Computed values

## xenotime O4PY [No. 141]
HSEsol results
cell volume per atom: 11.7 Å³ per atom
experimental value: volume 11.94 Å³/atom (diffraction)

## α-Al2O3 [No. 167]
rVV10 results
cell volume per atom: 8.8 Å³ per atom
experimental value: volume 8.47 Å³/atom (diffraction)

## monoclinic K2S5Sn2 [No. 15]
rVV10 results
cell volume per atom: 26.9 Å³ per atom

## cubic BN [No. 216]
optB86b-vdW results
cell volume per atom: 5.9 Å³ per atom
experimental value: volume 5.91 Å³/atom (diffraction)

## rhombohedral BNaO2 [No. 167]
revPBE+D3 results
cell volume per atom: 10.9 Å³ per atom
experimental value: volume 11.08 Å³/atom (diffraction)

## orthorhombic B4Mn3 [No. 71]
r2SCAN+D4 results
cell volume per atom: 8.0 Å³ per atom
experimental value: volume 8.24 Å³/atom (diffraction)

## triclinic B4Be4Na2O11 [No. 1]
DFT (PBE) results
cell volume per atom: 9.9 Å³ per atom

## calcite (CCaO3)
DFT (PBEsol) results
cell volume per atom: 12.2 Å³ per atom
experimental value: volume 12.25 Å³/atom (295 K, diffraction)

## rhombohedral perovskite CsGeI3
r2SCAN-L results
cell volume per atom: 44.5 Å³ per atom
experimental value: volume 42.79 Å³/atom (293 K, diffraction)

## Ni3Sn-type InSc3
RPBE results
cell volume per atom: 24.1 Å³ per atom
experimental value: volume 23.13 Å³/atom (diffraction)

## delta-MoN [P63mc]
vdW-DF-cx results
cell volume per atom: 9.9 Å³ per atom
experimental value: volume 10.01 Å³/atom (diffraction)

## HfAu2 [I4/mmm]
hybrid DFT (HSE06) results
cell volume per atom: 18.4 Å³ per atom

## cubic As2Cd4I3 [No. 205]
DFT-LDA results
cell volume per atom: 29.0 Å³ per atom
experimental value: volume 30.46 Å³/atom (diffraction)

## monoclinic CrO4Pb
HSE06+D3 results
remark: D3 may have made this false
cell volume per atom: 14.4 Å³ per atom
experimental value: volume 14.67 Å³/atom (diffraction)

## FeGa3 [P42/mnm]
LAK results
cell volume per atom: 16.2 Å³ per atom
experimental value: volume 16.12 Å³/atom (diffraction)

## M'-O4TaY [No. 13]
optB86b-vdW results
cell volume per atom: 12.3 Å³ per atom
experimental value: volume 12.21 Å³/atom (diffraction)

## trigonal Na2O3S [No. 147]
hybrid DFT (HSE06) results
cell volume per atom: 13.3 Å³ per atom
experimental value: volume 13.10 Å³/atom (diffraction)

## monoclinic Li2O3Zr
DFT (r2SCAN) results
cell volume per atom: 10.1 Å³ per atom

## orthorhombic SiSe2 [Ibam]
rVV10 results
cell volume per atom: 28.2 Å³ per atom
experimental value: volume 28.25 Å³/atom (diffraction)

## B2 AlRu
PBE0 results
cell volume per atom: 13.1 Å³ per atom
experimental value: volume 13.39 Å³/atom (diffraction)

## HfAu [P4/nmm]
DFT (PBEsol) results
cell volume per atom: 18.8 Å³ per atom

## cubic SrF2 [Fm-3m], on the r2SCAN structure
AFQMC results
remark: in a supercell of 6 atoms, carried to the infinite crystal by the RPA
cell volume per atom: 16.2 Å³ per atom
experimental value: volume 15.54 Å³/atom (diffraction)

## LiInS2 [Pna21]
vdW-DF3-opt2 results
cell volume per atom: 22.6 Å³ per atom
experimental value: volume 22.43 Å³/atom (diffraction)

## pyrite-type CoSe2
revPBE+D3 results
cell volume per atom: 15.8 Å³ per atom
experimental value: volume 16.76 Å³/atom (diffraction)

## monoclinic BrFeO5Te2 [No. 14]
DFT (PBE) results
cell volume per atom: 17.8 Å³ per atom
experimental value: volume 16.67 Å³/atom (291 K, diffraction)

## D023 Al3Zr [No. 139]
r2SCAN+D4 results
cell volume per atom: 17.1 Å³ per atom
experimental value: volume 17.28 Å³/atom (diffraction)

## η-AuSn4 [Ccce]
PET-MAD (a learned potential that was trained on r2SCAN), at its own relaxed structure and not DFT's results
cell volume per atom: 25.6 Å³ per atom
experimental value: AuSn4 (Aea2): volume 24.84 Å³/atom (diffraction)

## cubic Ba2O6TaY [No. 225]
PBE+D3 results
cell volume per atom: 15.1 Å³ per atom

## kieserite-type FeSO4·H2O
DFT (r2SCAN) results
cell volume per atom: 10.1 Å³ per atom
experimental value: volume 10.10 Å³/atom (113 K, diffraction)

## TiOBr [Pmmn]
BLYP results
remark: it relaxed far from the starting structure
cell volume per atom: 34.1 Å³ per atom
experimental value: volume 18.77 Å³/atom (diffraction)

## hP12-B2W [No. 194]
vdW-DF-cx results
cell volume per atom: 9.2 Å³ per atom
experimental value: volume 8.91 Å³/atom (diffraction)

## rhombohedral B4Fe3GdO12 [No. 155]
AM05 results
cell volume per atom: 10.0 Å³ per atom
experimental value: volume 9.87 Å³/atom (297 K, diffraction)